full-Heusler Pd2HfIn was studied in DFT (LDA), where its net spin moment equals 0.00 μB/atom.
In experiments on CrF2 (P21/c), the formation enthalpy is -778 kJ/mol (298 K). monoclinic chromium(II) fluoride (CrF2) in P2_1/c was studied in r2SCAN0, where its formation energy from the elements equals -3.08 eV/atom.
Measurements on Ca2MgSi2O7 (P-421m) find a refractive index of 1.63 (akermanite, at 589 nm, single value for birefringent crystal) and a size of the birefringence of 0.008 (åkermanite). Within r2SCANh, tetragonal dicalcium magnesium disilicate (Ca2MgSi2O7) in P-42_1m (remark: of the electrons alone, at long wavelengths) is found to have an index of refraction (n) of 1.63 and a birefringence of 0.00782.
As measured, BiFeO3 (R3c) has a bulk modulus of 100 GPa (powder, synchrotron XRD in a diamond anvil cell at room temperature). Within r2SCAN+D3, Reuss's bound, as under hydrostatic pressure, α-bismuth ferrite is found to have a bulk elastic modulus of 113 GPa.
Experiment gives MnWO4 (P2/c) a = 4.83, b = 5.76, c = 4.998 Å (300 K, neutron powder diffraction, on the paper's own axes). Within r2SCAN+U, monoclinic manganese tungstate (MnWO4) in P2/c is found to have a cell parameter a of 4.824 Å, a cell length b of 5.771 Å, a lattice parameter c of 5.000 Å and a beta of 91.10 deg.
Experiment gives MgCO3 (R-3c) a static permittivity of 8.1 (291 K, at 200 kHz). Within revPBE, magnesite (magnesium carbonate) is found to have a static k value of 7.6.
perovskite YTiO3 in Pnma was studied in DFT (PBEsol), where its formation energy from the elements equals -3.31 eV/atom.
CsSmCdSe3 in Cmcm was studied in B3LYP, where its formation energy from the elements equals -1.60 eV/atom.
orthorhombic CsSc(SeO3)2 in Pnma was studied in DFT (r2SCAN), where its formation energy from the elements equals -1.90 eV/atom.
Experiment gives InTaO4 (P2/c) a bulk modulus of 179 GPa (wolframite). wolframite InTaO4 in P2/c was studied in rVV10, where its bulk elastic modulus equals 169 GPa.
In the lab, GaP (F-43m) shows a formation enthalpy of -24.8 kcal/mol (sphalerite, 298 K, from cell with red phosphorus, emf). zinc-blende GaP in F-43m was studied in revTPSS, where its formation energy from the elements equals -0.37 eV/atom.
Within BLYP, CsCl-type ammonium chloride in P-43m is found to have a cell parameter a of 3.961 Å.
As measured, Sb2S3 (Pnma) has a = 11.32, b = 3.833, c = 11.233 Å (diffraction, on the paper's own axes). Within B3LYP, stibnite antimony trisulfide in Pnma is found to have a cell parameter a of 13.285 Å, a cell length b of 3.888 Å and a lattice parameter c of 11.911 Å.
Measurements on GdN (Fm-3m) find a volume of 15.62 Å³/atom (diffraction). Within revPBE, GdN in Fm-3m is found to have a volume per atom of 15.7 Å³ per atom.
hexagonal barium manganite (BaMnO3) in P6_3mc (at the r2SCAN+U geometry) was studied in DFT (PBEsol) (remark: on the structure from r²SCAN+U, of the electrons alone, at long wavelengths), where its index of refraction (n) equals 2.43 and its birefringence equals 0.842.
La3Ni in Pnma was studied in HSE06+D3, where its net spin moment equals 0.00 μB/atom.